trigonal Ge₂PbS₃ [P3̄m1] by r2SCAN meta-GGA (remark: doubtful: the gap is so narrow that the bands may be crossed or inverted) => computed min. direct gap 0.074 eV
monoclinic ScYSe₃ [P2₁/m], on the lattice of ScBiSe3 by HSE12 => computed min. direct gap 2.178 eV
monoclinic BaTiS₄ [C2/c], +2% biaxial strain in the (100) plane, other dimensions held by HSE06 hybrid DFT => computed min. direct gap 2.453 eV
wolframite-type MgWO₄ [P2/c], +1% biaxial strain in the (001) plane by GW (G0W0@r2SCAN) => computed min. direct gap 5.433 eV; vs measured: MgWO4 (P2/c): optical gap = 4.17 eV (at an unstated temperature, by ultraviolet–visible spectroscopy, on a sample made by solid-state reaction)
monoclinic C₄H₅N₂O₃P [P2₁/c], at 2 GPa by HSE06+D3(BJ) => computed min. direct gap 3.844 eV
orthorhombic CH₃Cl₃Sn [Pnma], at 4 GPa by DSH => computed min. direct gap 6.368 eV
Na2ZnSiSe4 [I-4], at 2 GPa by DD-RSH-CAM => computed min. direct gap 3.673 eV
Bi2LaInO6 [R3] by HSE06 hybrid DFT => computed min. direct gap 4.275 eV, median energy of optical transitions 8.084 eV
Ba2SrI6 [P-62m], -0.8% uniaxial strain along [11-20] by r2SCAN meta-GGA => computed min. direct gap 3.318 eV
hexagonal LaF₃ [P6₃/mmc] by WC => computed min. direct gap 6.080 eV; vs measured: LaF3 (P-3c1): band gap = 10.0 eV (approximate value)
Na2PtS2 [Immm] by HSE06 hybrid DFT => computed min. direct gap 2.693 eV, harmonic mean of the directional hole effective masses 1.042 m0
cubic Pb₇SnSe₈ [Fm3̄m] by evGW@r2SCAN (remark: doubtful: the gap is so narrow that the bands may be crossed or inverted) => computed min. direct gap 0.074 eV
monoclinic C₂H₉N₄O₄P [Cc] by HISS => computed min. direct gap 7.204 eV
tetragonal Rb₂TiBrCl₅ [I4mm], +2.25% uniaxial strain along [110], other dimensions held by HSE06 hybrid DFT => computed min. direct gap 3.195 eV, E_strain 0.355 meV/atom, uniaxial tensile stress (negative in compression) 0.351 GPa
monoclinic Mg₈TiSi₃O₁₆ [Pm] by DD-r2SCANH => computed min. direct gap 8.340 eV, median energy of optical transitions 15.59 eV
rhombohedral MgIn₂HfO₆ [R3̄], on the lattice of MgLa2HfO6 by GGA-PBEsol => computed min. direct gap 1.737 eV
rhombohedral Ge₂S₃H₂ [R3̄], +1.5% biaxial strain in the (0001) plane, other dimensions held by HSE06+D3 => computed min. direct gap 3.875 eV, E_strain 0.261 meV/atom, average in-plane stress (tensile positive) 0.212 GPa
trigonal NaMgScI₆ [P312] by AM05 => computed min. direct gap 2.210 eV
tetragonal MgLi₂GeS₄ [I4̄2m] by DD-r2SCANH => computed min. direct gap 4.591 eV
cubic Cs₂TlRhF₆ [Fm3̄m] by DD-r2SCANH => computed min. direct gap 6.444 eV, median energy of optical transitions 15.08 eV
tetragonal ordered Sr₂Zn₀.₅Cd₀.₅Sn₂OS₆ [P4̄], on the lattice of Sr4ZnCdGe4O2S12 by HSE06 hybrid DFT => computed min. direct gap 3.238 eV, Hill-averaged shear modulus GH 20.76 GPa, Young's modulus E in the Hill approximation 55.58 GPa, elastic tensor component C11 86.09 GPa, elastic tensor component C12 48.20 GPa, elastic tensor component C13 37.11 GPa
BiSbSe3, sheet by HSE06@PBE => computed min. direct gap 1.491 eV
monoclinic C₂₀H₁₄S₂ [P2₁/c], at 4 GPa by HSE06+D3 => computed min. direct gap 1.420 eV
Ga2Al2B3As7 [R3m], -1.5% biaxial strain in the (0001) plane by HSE06 hybrid DFT => computed min. direct gap 1.042 eV, E_strain 5.666 meV/atom, average in-plane stress (tensile positive) -3.248 GPa
orthorhombic BaSeBr [Immm] by DD-r2SCANH => computed min. direct gap 3.837 eV
rhombohedral Cd₆HgS₃Te₄ [R3m] by TASK => computed min. direct gap 0.763 eV
triclinic C₂₀H₁₇ClN₂O₄ [P1], at 3 GPa by HSE06+D3(BJ) => computed min. direct gap 3.916 eV
rhombohedral ordered Cs₀.₅Rb₀.₅BrF₂ [R3̄m] by DFT-LDA (remark: doubtful: it relaxed to a cell whose proportions differ from the given one's by over 8%) => computed min. direct gap 2.858 eV
monoclinic Se [C2/c] by LC-ωPBE => computed min. direct gap 5.937 eV; vs measured: Se (P3221): smallest direct gap = 1.95 eV (at an unstated temperature)
rhombohedral ordered In₀.₂Al₀.₈As₀.₈Sb₀.₂ [R3m], -1% biaxial strain in the (0001) plane by r2SCAN meta-GGA => computed min. direct gap 1.029 eV
trigonal Sc₂H₂FBr₃ [P3m1], +6.75% shear strain between [11-20] and [0001] by evGW@r2SCAN => computed min. direct gap 5.917 eV
ilmenite-type ZnGeO₃ [R3̄] by HSE06 hybrid DFT => computed min. direct gap 4.551 eV, median energy of optical transitions 12.17 eV